[DFT (LDA)] monoclinic TaW7 (P2/m, #10), -2.25% uniaxial deformation along [001], cell otherwise fixed: density of states within about 0.2 eV of the Fermi level = 0.406 states/eV per atom
[DFT (r2SCAN)] NiAgCu4Al2 (R3m), +1.6% uniaxial strain along [11-20]: density of states within about 0.2 eV of the Fermi level = 0.296 states/eV per atom, energy relative to the unstrained cell = 0.767 meV/atom, uniaxial stress, positive in tension = 1.581 GPa
[LAK] 1T-NiTe2: density of states within about 0.2 eV of the Fermi level = 0.504 states/eV per atom
[DFT (PBE)] tetragonal Li4NbO4 (I4/m, #87), ε_biax = +3% in the (001) plane, all other strains zero: density of states within about 0.2 eV of the Fermi level = 0.030 states/eV per atom
[DFT (r2SCAN)] hexagonal Ag4CuAl5 (P-6m2, #187): density of states within about 0.2 eV of the Fermi level = 0.237 states/eV per atom
[DFT (r2SCAN)] tetragonal BaMn2Sb2 (I4/mmm, #139) (remark: not the ground state): density of states within about 0.2 eV of the Fermi level = 0.692 states/eV per atom, spin polarisation near the Fermi level = -37.23 %, largest spin moment on one atom = 3.886 μB; vs experimental value: ordered moment = 3.83 μB (tetragonal ThCr2Si2-type, single crystal, for Mn, 6 K, single-crystal neutron diffraction)
[DFT (r2SCAN)] Ga (Cmce), -2.4% uniaxial strain along [010], other dimensions held: density of states within about 0.2 eV of the Fermi level = 0.202 states/eV per atom
[DFT (r2SCAN)] A15 Ta3Si (Pm-3n): density of states within about 0.2 eV of the Fermi level = 1.011 states/eV per atom
[DFT (PBEsol)] monoclinic K2BiNbO6 (Pm, #6), in the K2TaNbO6 lattice (remark: doubtful): density of states within about 0.2 eV of the Fermi level = 0.056 states/eV per atom
[PBE+D3(BJ)] hexagonal PbCdSe2 (P-6m2, #187) (remark: doubtful): density of states within about 0.2 eV of the Fermi level = 0.035 states/eV per atom
[DFT (LDA)] NiAs-type TiS, uniaxially strained by +0.5% along [0001]: density of states within about 0.2 eV of the Fermi level = 0.559 states/eV per atom, mean Fermi velocity = 2.825 10⁵ m/s, energy relative to the unstrained cell = 0.232 meV/atom, uniaxial stress, positive in tension = 1.343 GPa
[DFT (PBEsol)] orthorhombic FeB (Pnma, #62): density of states within about 0.2 eV of the Fermi level = 0.793 states/eV per atom, spin polarisation near the Fermi level = -77.56 %, largest spin moment on one atom = 1.161 μB; vs experimental value: ordered moment = 1.1 μB (for Fe, 4 K, magnetisation)
[DFT (PBEsol)] cubic Tl2DyCuCl6 (Fm-3m, #225), in the Cs2DyCuCl6 lattice: density of states within about 0.2 eV of the Fermi level = 0.772 states/eV per atom, spin polarisation near the Fermi level = -99.92 %, largest spin moment on one atom = 4.658 μB
[DFT (PBE)] monoclinic RuNi3Ge2Si2 (Pm, #6): density of states within about 0.2 eV of the Fermi level = 0.276 states/eV per atom
[WC] rhombohedral CuBiTe2 (R3m, #160), 4 GPa: density of states within about 0.2 eV of the Fermi level = 0.644 states/eV per atom, mean Fermi velocity = 6.337 10⁵ m/s
[DFT (PBE)] WMoRuCo (Pmmm), on the lattice of NbMoRuCo: density of states within about 0.2 eV of the Fermi level = 0.850 states/eV per atom, mean Fermi velocity = 4.973 10⁵ m/s, largest spin moment on one atom = 0.001 μB